formula	symmetry	system	experiment	method	remark	result
orthorhombic ordered W<sub>0.75</sub>Mo<sub>0.25</sub>Se<sub>2</sub>	Pmm2	Cl atom occupying a Se lattice site (site 3 of 4), 1 out of 16	-	r2SCAN	doubtful	total spin magnetic moment of the cell 0.250 μ_B; max. atomic spin moment m<sub>s</sub> 0.067 μ_B
monoclinic YCl<sub>3</sub>	C2/m	2D sheet, 1 ML	-	rSCAN	-	electron affinity χ 3.28 eV
trigonal Sc<sub>2</sub>Ge<sub>2</sub>S<sub>5</sub>	P-3m1	2D sheet, number of layers: 2	-	HSE03	-	ionization potential 6.15 eV
hexagonal ZrN(10-10)	P6<sub>3</sub>/mmc	8.2 Å slab	ZrN (Fm-3m): work function 3.9 eV	PBEsol	-	work function φ 3.97 eV
orthorhombic MgGeN2	Pna21	(100) surface, 8.2 Å film	-	PBEsol	-	surface formation energy 1.74 J/m2
trigonal PdTeSe	P3m1	I atom occupying a Se lattice site, 1 out of 9	-	r2SCAN+rVV10	-	DOS within ~0.4 eV of E<sub>F</sub> 0.421 states/eV per atom
In₂GaAlS₆	R3, no. 146	substitutional molybdenum impurity at the indium site (site 1 of 2), 1 in 6	-	PBE0	doubtful: the moment doesn't fit the electron count, so bands are partly filled on this k-mesh	calculated maximum bandgap in the neighbourhood of the Fermi energy 0.401 eV; calculated E<sub>LUMO</sub> − E<sub>HOMO</sub> 0.000 eV; total spin magnetic moment of the cell 1.5 μ_B; max. atomic spin moment m<sub>s</sub> 1.422 μ_B
tetragonal MoTaN	P4/nmm	-	volume 12.34 Å³/atom (diffraction)	vdW-DF2	-	average volume per atom 13.3 Å^3/atom
As4S3Se3	Cm	-	-	PET-OMat-S+D3(BJ) (machine-learned potential)	-	compression modulus 30 GPa
monoclinic Ga<sub>3</sub>Te<sub>2</sub>S	C2/m	-	-	r2SCAN+D3(BJ)	-	heat of formation -0.51 eV atom⁻¹
rhombohedral C	R-3m	2D sheet, number of layers: 3	C (graphene, P63/mmc): work function 4.34 eV (monolayer, film)	HSE06	doubtful	work function φ 4.33 eV
CuCrS2	R3m	Cl substituting for S (4-fold site), 1 in 14	-	PBEsol	-	substitution energy E<sub>sub</sub> 0.52 eV
willemite-II Si<sub>3</sub>N<sub>4</sub>	-	Al atom occupying a Si lattice site, 1 out of 12	-	PBE	-	total spin magnetic moment of the cell 1 μ_B; max. atomic spin moment m<sub>s</sub> 0.065 μ_B
orthorhombic SnZrS<sub>4</sub>	Imma	neutral H interstitial, 24 atoms per supercell, pure elements as reference	-	MS2	doubtful: it includes the strain energy of another functional's geometry	E<sub>form</sub> 0.07 eV
Zn<sub>3</sub>Nb	-	(111)-cut slab, film thickness ~9 Å	-	PBE	-	DOS within ~0.2 eV of E<sub>F</sub> 0.700 states/eV per atom
In2SbBi	-	(11-20) film, about 7 Å thick ({110} on the underlying cubic axes)	-	HSE06	-	calculated minimum direct band gap 0.723 eV
orthorhombic Al<sub>3</sub>CuCoRu	Amm2	-	-	PET-OMat-S (machine-learned potential)	-	lowest optical-branch frequency at the BZ center (negative for an imaginary mode) 121.8 1/cm
rhombohedral SnZnAsSb(11-20)	R3m	10.6 Å slab	-	PBEsol	-	average nearest-neighbour interatomic distance 2.547 Å; distance between the top and bottom atomic planes of the slab 9.282 Å; minimum atomic pair distance r<sub>min</sub> 2.400 Å
Al<sub>2</sub>CuIr	-	(110)-cut slab, thickness ≈ 8 Å, Pt substituted for the outermost Al	-	PBEsol	-	average nearest-neighbour interatomic distance 2.476 Å; separation of the outermost nuclei along the surface normal 6.930 Å; d<sub>NN</sub> between a substituted site and the rest of the film 2.517 Å
tetragonal ordered Sn<sub>0.25</sub>Ge<sub>0.75</sub>Se<sub>2</sub>	P-4	Bi atom occupying a Ge lattice site (site 1 of 2), 1 out of 6	-	PBEsol	-	substitution energy E<sub>sub</sub> 1.02 eV
rhombohedral CdAu	R-3m	neutral Cd vacancy defect, Au-rich limit, 32-atom supercell	-	PBEsol	-	E<sub>form</sub> 0.37 eV
ZrSSe	Imma	(110) surface, 10.7 Å film	bulk ZrSSe (alloy, P-3m1): band gap 1.32 eV (optical absorption)	PBE	-	calculated band gap E<sub>g</sub> 0.62 eV
Th2Sn3Bi3	R-3m	Al substituting for Sn, 1 in 12	-	PBEsol	-	DOS within ~0.4 eV of E<sub>F</sub> 0.572 states/eV per atom
PtInGa	F-43m	(110) surface, 4.4 Å film	-	revPBE	doubtful: it includes the strain energy of another functional's geometry	surface formation energy 0.72 J/m2
4H-Ag(0001)	P6<sub>3</sub>/mmc	4.7 Å slab	-	r2SCAN	-	DOS within ~0.2 eV of E<sub>F</sub> 0.282 states/eV per atom
HfTi7Si8	Pm	-	-	PBEsol	-	DOS within ~0.4 eV of E<sub>F</sub> 0.389 states/eV per atom
CdS	-	(110) film, about 10 Å thick, with Se for the outermost S	-	PBEsol	-	electron affinity χ 4.33 eV
tetragonal HfSiSe	P4/nmm	Br atom occupying a Se lattice site, -1% biaxial strain in the (001) plane, 1/16 doping	-	PW91	doubtful: it includes the strain energy of another functional's geometry	substitution energy E<sub>sub</sub> 0.92 eV
orthorhombic PtSi	Pnma	-	formation enthalpy -120 kJ/mol (298.15 K)	PET-OMAD-S (machine-learned potential)	-	heat of formation -0.74 eV atom⁻¹
rock-salt LaSb	Fm-3m	(001) surface, 13.1 Å film	-	rev-vdW-DF2	doubtful	DOS within ~0.2 eV of E<sub>F</sub> 0.119 states/eV per atom
trigonal In<sub>3</sub>PAs<sub>2</sub>(11-20)	P3m1	8.5 Å slab	-	r2SCAN	-	ionization potential 5.24 eV
CsKNb2O6	P4/mmm	-	-	PBEsol	-	calculated band gap E<sub>g</sub> 1.39 eV